First-principles data

r2SCAN+D4 gives C$_5$H$_2$N$_3$Cl (space group P1) a volume of 12.8 Å³/atom.
DFT-r2SCAN gives HNTh (space group F$\bar{4}$3m) a volume of 14.6 Å³/atom.
DFT-r2SCAN predicts that Ga$_2$H$_8$KLi (space group R$\bar{3}$) has a volume of 12.9 Å³/atom.
r2SCAN+D4 gives BrCl$_8$P (space group Cm) a volume of 28.5 Å³/atom.
DFT-r2SCAN gives HgO$_2$Sr (space group R$\bar{3}$m) a volume of 20.2 Å³/atom. Experimentally, HgO2Sr (P3221) has a volume of 20.14 Å³/atom (diffraction).
DFT-r2SCAN predicts that CsFe$_2$Se$_3$ (space group Cmcm) has a volume of 29.0 Å³/atom.
DFT-r2SCAN predicts that Cd$_5$Mg$_2$Se$_5$Te$_2$ (space group Imm2) has a volume of 29.7 Å³/atom.
r2SCAN+rVV10 gives Tl4SnSe3S (space group P-1) a volume of 30.6 Å³/atom.
DFT-r2SCAN gives F$_{13}$Pd$_2$Tl$_5$ (space group Cmmm) a volume of 15.6 Å³/atom.
r2SCAN+rVV10 gives Cs2Ag2GeS4 (space group Fddd) a volume of 28.5 Å³/atom.
DFT-HSE06 predicts that K$_2$O$_2$Pt (space group Immm) has a volume of 17.3 Å³/atom.
r2SCAN+U gives MnTiF6 (space group R-3) a volume of 14.0 Å³/atom.
DFT-r2SCAN predicts that sodium hexafluorobismuthate (space group R$\bar{3}$) has a volume of 15.7 Å³/atom. In the lab, it shows a volume of 16.36 Å³/atom (diffraction).
DFT-HSE06 gives Be$_4$HgTe$_5$ (space group I$\bar{4}$) a volume of 24.4 Å³/atom.
r2SCAN+D4 gives As2TeSe2 (space group Cm) a volume of 32.2 Å³/atom.
DFT-r2SCAN predicts that Co$_3$O$_6$Pt (space group R3) has a volume of 9.9 Å³/atom.
DFT-PBE predicts that AuLiMgSn (space group F$\bar{4}$3m) has a volume of 19.4 Å³/atom. In the lab, it shows a volume of 16.89 Å³/atom (diffraction).
DFT-r2SCAN gives hexagonal FeInO3 (space group P63/mmc) a volume of 11.7 Å³/atom. When FeInO3 (P63/mmc) is measured, the volume is 11.67 Å³/atom (296 K, diffraction).
DFT-r2SCAN predicts that Ga$_2$Ir$_2$Mn$_8$Pt$_7$ (space group I4mm) has a volume of 15.0 Å³/atom.
DFT-HSE06 predicts that lead fluorochloride (space group P4$_2$/mmc) has a volume of 23.9 Å³/atom. Measurements on PbClF (P4/nmm) find a volume of 20.32 Å³/atom (diffraction).
DFT-r2SCAN gives B$_4$CoU (space group Pbam) (nonmagnetic calculation) a volume of 9.3 Å³/atom.
DFT-r2SCAN predicts that FeIrO$_6$Pr$_2$ (space group P2$_1$/c) has a volume of 12.3 Å³/atom.
DFT-r2SCAN predicts that Eu$_2$Ga$_3$Ge (space group P$\bar{6}$m2) has a volume of 23.5 Å³/atom.
r2SCAN+rVV10 predicts that AuCl$_3$Cs (space group P$\bar{1}$) has a volume of 29.1 Å³/atom. Experiment gives AuCl3Cs (Fm-3m) a volume of 28.61 Å³/atom (diffraction).
r2SCAN+rVV10 predicts that RbK2SmV2O8 (space group P-3m1) has a volume of 16.8 Å³/atom.
rev-vdW-DF2 gives F$_3$RbSn (space group Pmn2$_1$) a volume of 20.4 Å³/atom. In the lab, F3RbSn (P21/c) shows a volume of 20.64 Å³/atom (296 K, diffraction).
DFT-PBE predicts that ErCuSi (space group P63/mmc) has a volume of 18.2 Å³/atom. Experiment gives it a volume of 17.96 Å³/atom (diffraction).
r2SCANh predicts that SrPtGeSb2 (space group I4mm) has a volume of 24.5 Å³/atom.
r2SCAN+rVV10 gives boron monosulfide (space group R$\bar{3}$m) a volume of 13.8 Å³/atom.
r2SCAN+U predicts that Co$_8$K$_{14}$O$_{23}$ (space group Cm) has a volume of 17.2 Å³/atom.
DFT-r2SCAN predicts that CaGeNi (space group P2$_1$3) has a volume of 19.9 Å³/atom.
DFT-r2SCAN predicts that Ca$_5$F$_{16}$Ti$_3$ (space group R$\bar{3}$m) has a volume of 12.6 Å³/atom.